Ge2Sb2Te5 (Cm), (010) surface, 12.0 Å film | PBE | electron affinity: 4.14 eV
A15 niobium-three-tin, neutral C interstitial, Sn-rich environment, 32 atoms per supercell | SevenNet-0 (machine-learned potential) | formation energy: 0.43 eV
TaMoN2 (P-3m1), (10-10) surface, 5.0 Å film | PBEsol (remark: doubtful) | density of states within about 0.2 eV of the Fermi level: 0.349 states/eV per atom
orthorhombic Si3GeSn2 (Imm2), (100) surface plane, 8.3 Å thick hydrogen-passivated film | HSE06 | electron affinity: 3.42 eV
rock-salt TiN (Fm-3m), O substituting for N, 1 in 16 | PBEsol | density of states within about 0.4 eV of the Fermi level: 0.400 states/eV per atom
NbMoAl10 (R-3), Mn substituting for Mo, 1 in 4 | PBE (remark: doubtful) | net spin moment of the cell: 0.960 μB | largest spin moment on one atom: 1.219 μB
TaNbC2 (P-6m2), (11-20) surface, 7.4 Å film | PBEsol | density of states at the Fermi level: 0.507 states/eV per atom
tetragonal AgO4I (I-42m), (100) surface plane, thickness t = 10.4 Å | r2SCAN (remark: doubtful: it includes the strain energy of another functional's geometry) | surface energy: 0.18 J/m²
trigonal Ga3AsSb2 (P3m1), neutral interstitial Ga, 24-atom supercell | LAK | density of states within about 0.4 eV of the Fermi level: 0.128 states/eV per atom
NiBr2 (R-3m), sheet, 3 layers | r2SCAN+rVV10 | ionization energy: 6.59 eV
trigonal ordered Cd0.5Hg0.5Se0.25Te0.75 (P3m1), (11-20) surface plane, thickness t = 6.8 Å | PBEsol | mean distance to the nearest neighbour: 2.712 Å | distance between the film's outermost nuclei: 5.020 Å | shortest distance between two atoms: 2.587 Å
orthorhombic ordered NbAs0.5P0.5 (Imm2), (100) surface plane, thickness t = 10.2 Å | r2SCAN | work function: 4.67 eV
FePd (R-3m) | EAM (force field) | bulk modulus: 172 GPa
cubic ordered Mg0.75Zn0.25Se (Pm-3m) | PBE | shear modulus (Hill average): 39.45 GPa | Young's modulus (Hill average): 97.84 GPa | highest zone-centre vibration of the computed cell: 212.8 cm⁻¹ | Poisson's ratio (Hill average): 0.240 | longitudinal speed of sound in a polycrystal: 5.011 km/s | transverse speed of sound in a polycrystal: 2.932 km/s
TiMoPt2Ni2 (Cm), (010) surface, 6.8 Å film | PBEsol | surface energy: 2.71 J/m²
rhombohedral ordered PbSe0.2Te0.8 (R-3m), (11-20) surface plane, thickness t = 9.0 Å | PBEsol | mean distance to the nearest neighbour: 2.988 Å | distance between the film's outermost nuclei: 7.172 Å | shortest distance between two atoms: 2.857 Å
monoclinic PbBi (P2_1/m), (010) surface plane, thickness t = 17.9 Å | PBEsol | work function: 3.94 eV
hexagonal molybdenum monophosphide | PBE | density of states within about 0.2 eV of the Fermi level: 0.414 states/eV per atom | mean Fermi velocity: 5.907 10⁵ m/s
trigonal ordered PbS0.5Se0.5 (P3m1) | PBEsol | calculated band gap: 0.00 eV; vs experiment: PbS0.5Se0.5 (alloy, Fm-3m): band gap 0.33 eV (300 K)
Pb3SiGe4 (P-43m) | PBE | volume: 30.0 Å³ per atom
tetragonal ordered Na0.5Li0.5Cl (P4/mmm), (110) surface plane, thickness t = 5.4 Å | r2SCAN (remark: doubtful: it includes the strain energy of another functional's geometry) | surface energy: 0.17 J/m²
Cd4ZnTe5 (R3m), (11-20) surface, 6.8 Å film | r2SCAN | surface energy: 0.28 J/m²
orthorhombic CoCuO4 (Cmmm) | MACE-MPA-0 (machine-learned potential) | bulk modulus: 154 GPa
trigonal ZrSSe (P3m1), nanosheet, 3-layer | rev-vdW-DF2 | calculated smallest direct gap: 1.129 eV